First-principles data

h-BN-type MgO
functional: HSE06
calculated energy band gap: 4.84 eV
measured: MgO (Fm-3m): band gap 7.8 eV

HfZrSe4 (100) surface in I-4m2, 10.5 Å thin film
functional: HSE06
calculated energy band gap: 1.16 eV

NiCuSeS in P3m1
functional: PBEsol
calculated energy band gap: 0.00 eV

InKSe2 in I-42d
functional: PBEsol
calculated energy band gap: 1.23 eV
measured: InKSe2 (C2/c): band gap 2.71 eV (film, UV/visible spectroscopy)

GaSe, ultrathin sheet
functional: HSE06@PBE
calculated energy band gap: 3.00 eV

Janus PtSSe in P3m1, ultrathin sheet, number of layers: 1
functional: PBE+D3(BJ)
calculated energy band gap: 1.53 eV

CsI (110) surface in Fm-3m, 13.5 Å thin film
functional: HSE06@PBE
calculated energy band gap: 4.40 eV
measured: CsI (B2 (CsCl type), Pm-3m): band gap 6.4 eV (at zero pressure)

Al5PAs4 (100) surface in I-4, 4.5 Å thin film
functional: HSE06@PBE
calculated energy band gap: 1.27 eV

Mg2Na2SbP in Cm
functional: PBEsol
calculated energy band gap: 0.33 eV

β-InSe in P63/mmc, sheet, 2 layers
functional: PBE+D3(BJ)
calculated energy band gap: 1.07 eV
measured: bulk InSe (P63/mmc): band gap 1.28 eV

phenacite-type Ge3N4 (0001) surface, 4.6 Å thin film
functional: HSE06@PBE
calculated energy band gap: 1.55 eV

Zn4SSeTe2 in Cm
functional: r²SCAN
calculated energy band gap: 0.91 eV

Zn2SSe (11-20) surface in P3m1, 5.8 Å thin film
functional: HSE06@PBE
calculated energy band gap: 3.61 eV

MgZnO2 in R3m, (11-20) surface, 6.5 Å film
functional: HSE06@PBE
calculated energy band gap: 3.80 eV
measured: Mg0.5Zn0.5O (alloy): band gap 4.5 eV (film, metastable solid solution)

Sn3ZrO8 in I-42m
functional: PBE0
calculated energy band gap: 4.21 eV

V in Im-3m, (110) surface, 10.5 Å film
functional: PBE
calculated energy band gap: 0.00 eV
measured: bulk V (Im-3m): band gap 0 eV (a metal, no gap)

NbTaLiNaO6 in R3
functional: HSE06@PBE
calculated energy band gap: 5.15 eV

zincblende AlP (110) surface in F-43m, 7.8 Å thin film
functional: r2SCAN+rVV10
calculated energy band gap: 1.77 eV
measured: bulk AlP (F-43m): band gap 2.5 eV

thortveitite (Sc2Si2O7)
functional: HSE06
calculated energy band gap: 6.46 eV

Cd2ZnSeTe2 in Imm2
functional: r²SCAN
calculated energy band gap: 1.05 eV

NiPd (10-10) surface in R-3m, 5.4 Å thin film
functional: PW91
calculated energy band gap: 0.00 eV

SrFCl (11-20) surface in P63/mmc, 4.1 Å thin film
functional: PBEsol
calculated energy band gap: 5.65 eV

B2 InRh
functional: SCAN
calculated energy band gap: 0.00 eV

SnScSbTe4 in R3m
functional: HSEsol
calculated energy band gap: 0.59 eV